Calculations on TaSi4C5 (space group Cm) with GFN1-xTB (tight binding) yield a density of states within about 0.4 eV of the Fermi level of 0.285 states/eV per atom. Calculations on fluorite-type Al2Cu (space group Fm-3m, cubic) with r²SCAN yield a density of states within about 0.4 eV of the Fermi level of 0.262 states/eV per atom. Calculations on manganese(II) sulfide (space group Fm-3m, cubic) with WC (remark: not the ground state) yield a density of states within about 0.4 eV of the Fermi level of 0.605 states/eV per atom, a spin polarisation near the Fermi level of -18.99 % and a largest spin moment on one atom of 3.746 μB. As measured, it has an ordered moment of 4.54 μB (for Mn, at 4.2 K, by neutron diffraction). With SCAN, we obtain for Mo5N8W3 (space group P3m1, trigonal) a density of states within about 0.4 eV of the Fermi level of 0.345 states/eV per atom. With GFN1-xTB (tight binding), we obtain for a neutral Nb monovacancy (V(Nb)) in GaNb4Se8 (space group F-43m, cubic) (26 atoms per supercell) a density of states within about 0.4 eV of the Fermi level of 0.952 states/eV per atom. Calculations on Zn substituting for Ge in SnGe (space group Fmmm) (under +3% of biaxial strain in the (001) plane, 6.25% Zn) with r²SCAN (remark: doubtful) yield a density of states within about 0.4 eV of the Fermi level of 0.433 states/eV per atom. With PBE, we obtain for Pb substituting for Nb (site 1 of 2) in Ta2Nb4CN2 (space group C2) (25% Pb) a density of states within about 0.4 eV of the Fermi level of 0.473 states/eV per atom. Calculations on Al4Ni3Pt (space group P4/mmm, tetragonal) with PBE yield a density of states within about 0.4 eV of the Fermi level of 0.415 states/eV per atom. With PBE, we obtain for a Ge atom occupying an As lattice site (Ge(As)) (site 2 of 3) in Al5As6In (space group P-3m1, trigonal) (1/18 substitution) a density of states within about 0.4 eV of the Fermi level of 0.327 states/eV per atom. With r²SCAN, we obtain for Hf2TaNbTi4O16 (space group Imm2) (remark: doubtful) a density of states within about 0.4 eV of the Fermi level of 0.251 states/eV per atom and a spin polarisation near the Fermi level of 71.72 %. Calculations on a Sn atom occupying an In lattice site (Sn(In)) (next to 4 Sb) in In3PSb2 (space group P3m1, trigonal) (1/12 substitution) with PBEsol yield a density of states within about 0.4 eV of the Fermi level of 0.128 states/eV per atom. With rev-vdW-DF2, we obtain for an As atom occupying a C lattice site (As(C)) (next to 4 Ta) in C2SiTa (space group P3m1, trigonal) (1/16 substitution) a density of states within about 0.4 eV of the Fermi level of 0.271 states/eV per atom. With PBE+D3(BJ), we obtain for a Se atom occupying a S lattice site (Se(S)) (next to 3 Hf) in Hf2NbS2Te4 (space group P3m1, trigonal) (1/8 substitution) a density of states within about 0.4 eV of the Fermi level of 0.458 states/eV per atom. With rev-vdW-DF2, we obtain for S4TaV (space group P-6m2, hexagonal) a density of states within about 0.4 eV of the Fermi level of 0.559 states/eV per atom, a spin polarisation near the Fermi level of -12.74 % and a largest spin moment on one atom of 0.807 μB. With PBE+D3(BJ), we obtain for a Bi atom occupying a vanadium lattice site (Bi(V)) in MoS3SeV (space group P3m1, trigonal) (1/4 substitution) a density of states within about 0.4 eV of the Fermi level of 0.354 states/eV per atom, a net spin moment of the cell of 0.001 μB and a largest spin moment on one atom of 0.000 μB. With PBEsol, we obtain for a Sn atom occupying a Ge lattice site (Sn(Ge)) in CGeSi14 (space group P3m1, trigonal) (1/4 substitution) a density of states within about 0.4 eV of the Fermi level of 0.080 states/eV per atom. With PBE, we obtain for CSi3 (space group P-4m2, tetragonal) a density of states within about 0.4 eV of the Fermi level of 0.146 states/eV per atom. With BLYP, we obtain for a neutral Ge vacancy in GeP3 (space group R-3m) (32-atom cell) a density of states within about 0.4 eV of the Fermi level of 0.211 states/eV per atom. With r²SCAN, we obtain for Al5Cu2Nb2Rh5 (space group P4mm, tetragonal) (remark: doubtful: the average over energy may be far from the value at the Fermi level itself, and can even change the other way) a density of states within about 0.4 eV of the Fermi level of 0.416 states/eV per atom. With PBEsol, we obtain for a Ga atom occupying an Al lattice site (Ga(Al)) (next to 6 Al and 6 V) in Al2C2TiV3 (space group P3m1, trigonal) (1/8 substitution) a density of states within about 0.4 eV of the Fermi level of 0.503 states/eV per atom. With GFN1-xTB (tight binding), we obtain for a Te atom occupying a Se lattice site (Te(Se)) (site 2 of 7) in Pt3SSe7Ti (space group Pm, monoclinic) (1/14 substitution) a density of states within about 0.4 eV of the Fermi level of 0.415 states/eV per atom. With PBEsol, we obtain for a neutral Au monovacancy (V(Au)) in maldonite (Au2Bi) (24 atoms per supercell) (remark: doubtful) a density of states within about 0.4 eV of the Fermi level of 0.267 states/eV per atom. With SCAN, we obtain for SnTe2Zn (space group P4/mmm, tetragonal) (remark: doubtful) a density of states within about 0.4 eV of the Fermi level of 0.269 states/eV per atom. Calculations on PbSiSn2 (space group Pmm2, orthorhombic) with PBEsol+D3(BJ) yield a density of states within about 0.4 eV of the Fermi level of 0.166 states/eV per atom. Calculations on Pt substituting for Ni in C15 HfNi2 (space group Fd-3m) (1 in 16) with LDA yield a density of states within about 0.4 eV of the Fermi level of 0.777 states/eV per atom. With optB88-vdW, we obtain for Hf2TiSe6 (space group C2/m) a density of states within about 0.4 eV of the Fermi level of 0.199 states/eV per atom. Calculations on a neutral C interstitial (C(i)) in CHf2O (space group R-3m, rhombohedral) (28 atoms per supercell) with PBE yield a density of states within about 0.4 eV of the Fermi level of 0.220 states/eV per atom. Calculations on AsGa4N3 (space group Pmm2, orthorhombic) with revPBE+D3 yield a density of states within about 0.4 eV of the Fermi level of 0.073 states/eV per atom. With SCAN, we obtain for a neutral interstitial O atom (O(i)) in tantalum diselenide (space group P63/mmc, hexagonal) (24 atoms per supercell) a density of states within about 0.4 eV of the Fermi level of 0.446 states/eV per atom. Calculations on Al2CoMn2NiSi2 (space group P-4m2, tetragonal) with PBE yield a density of states within about 0.4 eV of the Fermi level of 0.448 states/eV per atom and an energy of mixing from MnCoAlSi and MnNiAlSi in the F-43m structure of -22.62 meV/atom. With LDA, we obtain for SbVS4 (space group P-6m2) a density of states within about 0.4 eV of the Fermi level of 0.574 states/eV per atom, a spin polarisation near the Fermi level of -12.20 % and a largest spin moment on one atom of 0.663 μB. With PBEsol, we obtain for cubic perovskite BaNbO3 (space group Pm-3m) a density of states within about 0.4 eV of the Fermi level of 0.243 states/eV per atom.